{"compound": "SnGeO4", "space_group": "Cmmm", "system": "+3% biaxial strain in the (001) plane", "method": "PET-OMat-S+D3(BJ) (machine-learned potential)", "energy relative to the unstrained cell [meV/atom]": 17.72, "mean in-plane stress, positive in tension [GPa]": 8.048}
{"compound": "IrN2", "space_group": "P21/c", "system": "-1.2% uniaxial strain along [010]", "method": "GLLB-SC", "calculated band gap [eV]": 0.6}
{"compound": "Ti3Se4Te2", "space_group": "P3m1", "method": "optPBE-vdW", "volume [Å³/atom]": 25}
{"compound": "Hf2RuCu", "space_group": "Fm-3m", "system": "+1.6% uniaxial strain along [110]", "method": "r2SCAN", "remark": "without LO-TO splitting", "highest zone-center phonon frequency [cm-1]": 163}
{"compound": "Pb2SeTe", "space_group": "R-3m", "system": "-1.5% biaxial strain in the (0001) plane", "method": "HISS+SOC", "volume [Å³/atom]": 31}
{"compound": "InMoHf2", "space_group": "P4/mmm", "system": "at 4 GPa", "method": "WC", "remark": "without LO-TO splitting", "highest zone-center phonon frequency [cm-1]": 202}
{"compound": "IrCr2", "space_group": "Cmcm", "system": "+2.25% shear strain between [100] and [010]", "method": "HISS", "remark": "doubtful: the cells may differ in a second way, such as a distortion that only some of them made, so their differences needn't come from the stated change", "density of states within about 0.2 eV of the Fermi level [states/eV per atom]": 0.436, "energy relative to the unstrained cell [meV/atom]": -0.981, "shear stress [GPa]": 3.031}
{"compound": "AlNi2Mg", "space_group": "P4/mmm", "method": "PBEsol", "volume [Å³/atom]": 13}
{"compound": "PbSr4Te5", "space_group": "I4/m", "method": "MACE-MPA-0 (machine-learned potential)", "elastic constant C44 [GPa]": 15.40, "Poisson's ratio (Hill average)": 0.246, "longitudinal speed of sound in a polycrystal [km/s]": 3.495, "transverse speed of sound in a polycrystal [km/s]": 2.028, "elastic Debye temperature [K]": 200.4}
{"compound": "AlGaNAs", "space_group": "Pmn21", "method": "r2SCAN", "volume [Å³/atom]": 16}
{"compound": "Ru2ZrGe", "space_group": "Fm-3m", "method": "r2SCAN", "density [g/cm³]": 9.965, "mean distance to the nearest neighbour [Å]": 2.706, "lattice constant a [Å]": 6.248, "mean distance from the Zr site to its 8 nearest neighbours [Å]": 2.706}
{"compound": "zinc-blende ZnSe", "space_group": "F-43m", "system": "+3% uniaxial strain along [111]", "method": "r2SCAN", "volume [Å³/atom]": 23, "measured": "unstrained ZnSe (F-43m): volume = 22.55 Å³/atom (diffraction)"}
{"compound": "SnSe2O6", "space_group": "P21/c", "system": "+1.2% biaxial strain in the (100) plane", "method": "HSE06", "lowest optical phonon at the zone centre (negative if imaginary) [cm⁻¹]": 27.91}
{"compound": "Ti6O", "space_group": "P-31m", "method": "r2SCAN", "volume [Å³/atom]": 15, "measured": "volume = 15.43 Å³/atom (diffraction)"}
{"compound": "GaCo7", "space_group": "Fm-3m", "method": "PBEsol", "lowest optical phonon at the zone centre (negative if imaginary) [cm⁻¹]": 90.76}
{"compound": "YIn4N5", "space_group": "I-4m2", "method": "r²SCAN-L", "volume [Å³/atom]": 16}